Computed values

- Ag3Cu2In (P-6m2): r²SCAN formation energy 0.13 eV atom⁻¹
- CaCoAlSi2 (I-4m2): r²SCAN formation energy -0.42 eV atom⁻¹
- W2IrRu (I4/mmm): HSE12s computed energy gap 0.00 eV
- LaGaSe2 (Pmn2_1): HSE06 min. optical phonon freq. at Γ (imag. as negative) 50.82 cm⁻¹
- Ta4NiIr7 (C2/m): r²SCAN electronic density of states near the Fermi level (within about 0.4 eV) 0.538 states/eV per atom, highest phonon frequency at q = 0 for the cell used in the calculation 208.2 cm⁻¹, excess enthalpy over a mechanical mixture of Cmmm TaIr2 and Cmmm TaNi2 -12.07 meV/atom
- In3Ga3SSe5 (Cm): r²SCAN directional harmonic mean hole mass ⟨1/mh*⟩⁻¹ 0.318 m₀
- ordered Mo0.75W0.25O3 (Cm), under biaxial strain of -2.4% in the (001) plane: r²SCAN distance from molybdenum to the furthest atom in its first coordination sphere 1.813 Å
- HfS2 (C2/m): r²SCAN formation energy -1.77 eV atom⁻¹
- BaSnO3 (Cmcm): PBEsol computed energy gap 1.89 eV [measured: BaSnO3 (perovskite, Pm-3m): band gap 3.1 eV]
- TiO2 (Pna2_1), +1% uniaxial strain parallel to [010]: Buckingham (force field) V/N 25.5 Å³ per atom [measured: unstrained TiO2 (P42/mnm): volume 10.41 Å³/atom (diffraction)]
- SrRhNi (Imma): r²SCAN density 7.785 g/cc, average nearest-neighbor distance ⟨dNN⟩ 2.784 Å, lattice constant a 5.232 Å, b lattice parameter 5.454 Å, c lattice constant 7.451 Å, mean bond length between the Rh site and its 6 nearest neighbours 2.678 Å
- SiC (Cmmm), external pressure of 6 GPa: r²SCAN+D3(BJ) computed energy gap 0.00 eV [measured: SiC (phase not stated) at ambient pressure: band gap 3.25 eV]
- Cs2La2SSe3 (P3m1): r²SCAN+D3(BJ) εs 11.6
- Sc6Bi2SbS3 (C2/m), -1.6% uniaxial strain parallel to [010]: r²SCAN lattice constant a 6.766 Å, b lattice parameter 11.50 Å, c lattice constant 7.010 Å, density 5.814 g/cc, average nearest-neighbor distance ⟨dNN⟩ 2.707 Å, min. Sb–1NN distance 2.910 Å
- AgZn5 (P-62m): HSE06 V/N 15.2 Å³ per atom
- GaSbTeO6 (P312): HSE06 min. optical phonon freq. at Γ (imag. as negative) 41.06 cm⁻¹